{"formula": "Zn3CdTe4", "sg": "Amm2", "xc": "HISS+SOC", "calculated smallest direct gap [eV]": 2.102}
{"formula": "GaRhS", "sg": "Pmn2_1, No. 31", "case": "under uniaxial strain of -1% in the [010] direction", "xc": "r2SCAN", "calculated smallest direct gap [eV]": 0.745}
{"formula": "HfZrRh2As2", "sg": "R3m", "xc": "evGW0@r²SCAN", "calculated smallest direct gap [eV]": 1.321}
{"formula": "hexagonal molybdenum ditelluride", "case": "(0001) biaxial strain, ε = -3%", "xc": "HSE06", "calculated smallest direct gap [eV]": 1.618, "measured": "unstrained MoTe2 (P63/mmc): smallest direct gap = 1.06 eV (spectroscopic ellipsometry)"}
{"formula": "Cs2PbBr4", "sg": "C2/m", "case": "+2% biaxial strain in the (010) plane", "xc": "r2SCAN", "calculated smallest direct gap [eV]": 3.499}
{"formula": "Au3Na2KP2", "sg": "R-3m, No. 166", "case": "applied [1-100]–[0001] shear of +1.5%", "xc": "rev-vdW-DF2", "calculated smallest direct gap [eV]": 0.525}
{"formula": "Mg3Zn2O5", "sg": "R-3m", "case": "+0.8% biaxial strain in the (0001) plane", "xc": "HSE06", "calculated smallest direct gap [eV]": 4.639}
{"formula": "BeCu2SiS4", "sg": "I-42m", "case": "+1% biaxial strain in the (100) plane", "xc": "AM05", "calculated smallest direct gap [eV]": 1.538}
{"formula": "M'-LuTaO4", "sg": "P2/c", "case": "+2.4% biaxial strain in the (100) plane, other dimensions held", "xc": "HSE06", "calculated smallest direct gap [eV]": 6.059}
{"formula": "barium gallate (BaGa2O4)", "sg": "P6_322, No. 182", "case": "lattice fixed to that of BaAl2O4", "xc": "r2SCAN", "calculated smallest direct gap [eV]": 3.738}
{"formula": "CoBiS", "sg": "Pmn21", "case": "+2.25% biaxial strain in the (010) plane", "xc": "HSE06", "remark": "doubtful", "calculated smallest direct gap [eV]": 0.682}
{"formula": "MgK2C2O6", "sg": "R-3m, No. 166", "xc": "HSE06", "calculated smallest direct gap [eV]": 6.183}
{"formula": "hexagonal chromium disilicide", "xc": "LC-ωPBE", "calculated smallest direct gap [eV]": 6.125, "measured": "smallest direct gap = 0.67 eV (optical absorption)"}
{"formula": "In3PSb2", "sg": "P3m1, No. 156", "xc": "HISS+SOC", "remark": "doubtful: the gap is so narrow that the bands may be crossed or inverted", "calculated smallest direct gap [eV]": 0.040}
{"formula": "HfSeH2", "sg": "Pmn2_1, No. 31", "case": "under uniaxial strain of -2% in the [100] direction", "xc": "HSE06", "calculated smallest direct gap [eV]": 0.891, "energy relative to the unstrained cell [meV/atom]": 3.620, "uniaxial stress, positive in tension [GPa]": -4.872}
{"formula": "Na3In3SeS5", "sg": "P31m", "case": "at 1 GPa", "xc": "HSE06", "calculated smallest direct gap [eV]": 2.933}
{"formula": "rhombohedral barium bismuthate", "case": "(11-20) biaxial strain, ε = +0.75%", "xc": "PBEsol", "remark": "doubtful: the gap is so narrow that the bands may be crossed or inverted", "calculated smallest direct gap [eV]": 0.934}
{"formula": "BiAsSe3", "sg": "R3m", "case": "at 3 GPa", "xc": "rVV10", "calculated smallest direct gap [eV]": 0.201}
{"formula": "Li2LuO6Br", "sg": "R-3", "case": "at 8 GPa", "xc": "HSE06", "calculated smallest direct gap [eV]": 3.983}
{"formula": "ordered Zn0.5Cd0.5O", "sg": "I-42d, No. 122", "case": "external pressure of 12 GPa", "xc": "GW (G0W0 from r²SCAN)", "calculated smallest direct gap [eV]": 1.215}
{"formula": "BeCN2", "sg": "I-4m2, No. 119", "xc": "PBE0-1/3", "calculated smallest direct gap [eV]": 7.048}
{"formula": "BiCdMgLi2Sb", "sg": "Pmm2, No. 25", "xc": "HSE06", "calculated smallest direct gap [eV]": 0.922}
{"formula": "Hf2SnSiO8", "sg": "Cmmm, No. 65", "case": "lattice fixed to that of SnGe2SiO8", "xc": "evGW@r²SCAN", "calculated smallest direct gap [eV]": 5.181}
{"formula": "AlGa2InO6", "sg": "R-3, No. 148", "case": "(0001)-plane biaxial strain: +1.5%, cell clamped out of plane", "xc": "PBEsol+D3(BJ)", "calculated smallest direct gap [eV]": 2.501}
{"formula": "Na3ClBr2", "sg": "P-3m1, No. 164", "case": "external pressure of 0.5 GPa", "xc": "LDA", "calculated smallest direct gap [eV]": 4.189}
{"formula": "Sn4ZrS4Se6", "sg": "P3m1", "xc": "optB88-vdW", "calculated smallest direct gap [eV]": 0.912}
{"formula": "LiClF2", "sg": "C2/m, No. 12", "xc": "HSE06", "calculated smallest direct gap [eV]": 3.801}
{"formula": "MgCsSbBr6", "sg": "P312, No. 149", "case": "external pressure of 6 GPa", "xc": "r²SCAN+D3(BJ)", "calculated smallest direct gap [eV]": 2.731}
{"formula": "TlTeH", "sg": "P-1, No. 2", "xc": "HSE06", "calculated smallest direct gap [eV]": 0.694}
{"formula": "ordered Cd0.8Hg0.2Te", "sg": "R3m, No. 160", "case": "external pressure of 8 GPa", "xc": "r2SCAN", "calculated smallest direct gap [eV]": 0.985, "measured": "Cd0.8Hg0.2Te (alloy, F-43m) at ambient pressure: band gap = 1.05 eV (300 K, optical transmission)"}
{"formula": "GaAlAs2", "sg": "Pmn21", "xc": "r²SCAN+D4+SOC", "calculated smallest direct gap [eV]": 1.369}
{"formula": "Ba2LaNbO6", "sg": "C2/m", "xc": "HSE06", "calculated smallest direct gap [eV]": 4.718}